Computed values

With HSE06, we obtain for a (10-10)-oriented surface of Al3ZnTi2 (P63/mmc, No. 194) (4.4 Å thin film) (remark: doubtful) a work function Φ of 4.23 eV. With HSE06, we obtain for a (11-20)-oriented surface of AuNiMn4N2 (P-6m2, No. 187) (7.0 Å thin film) an electronic DOS in a window of about ±0.2 eV centered on the Fermi energy of 0.260 states/eV per atom, a spin polarization near the Fermi level of 0.67 % and a maximum local spin moment of 3.668 Bohr magnetons. With AM05, we obtain for Zr5Rh4Cu (P4/mmm) (remark: doubtful: it includes the strain energy of another functional's geometry) a formation enthalpy of -0.63 eV per atom. Calculations on a (100)-oriented surface of AlInAsSb (Pmmn, No. 59) (22.5 Å thin film) with HSE06 (remark: doubtful) yield an electronic DOS in a window of about ±0.2 eV centered on the Fermi energy of 0.299 states/eV per atom. With MACE-MPA-0 (machine-learned potential), we obtain for Sn_Zn (6-fold site) in Zn5AuY2 (P21/m, No. 11) (sublattice concentration 1/20) a substitution energy of -0.10 eV. Calculations on a (100)-oriented surface of CaSrGe (P4/nmm, No. 129) (12.2 Å thin film) with PBEsol yield an electron affinity χ of 2.83 eV. Calculations on a (100)-oriented surface of Nb2Ta2Ti (C2/m, No. 12) (13.4 Å thin film) with PBEsol yield an E_surf of 2.87 J/m^2. With N12, we obtain for Ni_Pd in PdVNb6 (I4/mmm, No. 139) (sublattice concentration 1/4) (remark: doubtful: it includes the strain energy of another functional's geometry) a substitution energy of 0.40 eV. Calculations on Mn2CoZn (F-43m) with LDA yield an electronic DOS in a window of about ±0.2 eV centered on the Fermi energy of 0.817 states/eV per atom, an average Fermi velocity of 1.518 10⁵ m/s, a spin polarization near the Fermi level of 27.99 % and a maximum local spin moment of 3.171 Bohr magnetons. Calculations on a (010)-oriented surface of Mg2BaS3 (Immm, No. 71) (7.7 Å thin film) with HSEsol yield a calculated minimum vertical band gap of 2.452 eV. Calculations on the (110) surface of UCo (I213) (8.8 Å film) with PBEsol+SOC (remark: doubtful) yield a maximum local spin moment of 0.829 Bohr magnetons and a maximum absolute local orbital moment of 0.466 Bohr magnetons. With LDA, we obtain for a sheet of gallium(III) selenide (C2/m, No. 12) (2 layers thick) a calculated minimum vertical band gap of 1.175 eV. Measurements on bulk Ga2Se3 (α, sphalerite, F-43m) find a smallest direct gap of 2.1 eV. With PBEsol, we obtain for a (11-20)-oriented surface of rhombohedral barium bismuthate (9.3 Å thin film) an IP of 5.15 eV. With rVV10, we obtain for Ge_Sb in Cu2CaSb2O4Se2 (C2/m, No. 12) (sublattice concentration 1/8) an electronic DOS in a window of about ±0.4 eV centered on the Fermi energy of 0.371 states/eV per atom. Calculations on a (100)-oriented surface of BaPt2GeBi (P21/m, No. 11) (4.8 Å thin film) with HSE06 (remark: doubtful: it includes the strain energy of another functional's geometry) yield an E_surf of 0.58 J/m^2. Calculations on In2TeSe (R-3m) with r2SCAN yield an electronic DOS in a window of about ±0.4 eV centered on the Fermi energy of 0.462 states/eV per atom. Calculations on Li_Pd in Ga4Ag2PdBa (R-3m, No. 166) (sublattice concentration 1/4) with MACE-MPA-0 (machine-learned potential) yield a substitution energy of 0.52 eV. Calculations on Sb substituting for Se (site 1 of 2) in Ag2Ga2Se3Te (C2) (1 in 12) with r2SCAN+D3(BJ) yield a substitution energy of 1.74 eV. With WC, we obtain for a (110)-oriented surface of Ga6ZnCa2 (C2/m, No. 12) (15.1 Å thin film) an electronic DOS in a window of about ±0.2 eV centered on the Fermi energy of 0.357 states/eV per atom. Calculations on the (100) surface of FeIrPt6 (I4/mmm) (3.9 Å film) with r2SCAN yield a work function Φ of 5.49 eV. With r2SCAN, we obtain for double perovskite NbAlCa2O6 an a-axis length of 5.360 angstrom, a b lattice parameter of 5.425 angstrom and a length of lattice vector c of 9.297 angstrom. As measured, it has a = 5.377, b = 5.416 Å (295 K, neutron powder diffraction, on the paper's own axes). Calculations on Ru5VTa2 (Pbam, No. 55) with PBEsol yield a Debye characteristic temperature from elastic data of 412.0 K. Calculations on ZnPt5Ta4 (P4/mmm, No. 123) with PET-OMat-S (machine-learned potential) yield a C44 of 123.2 GPa, a Poisson's ratio (Hill) of 0.290, an aggregate compressional wave velocity VP of 4.427 km s⁻¹, a polycrystalline transverse sound velocity of 2.407 km s⁻¹ and a Debye characteristic temperature from elastic data of 316.8 K. With HISS, we obtain for the (110) surface of PtPdTe4 (C2/m) (4.0 Å film) an electronic DOS in a window of about ±0.2 eV centered on the Fermi energy of 0.533 states/eV per atom.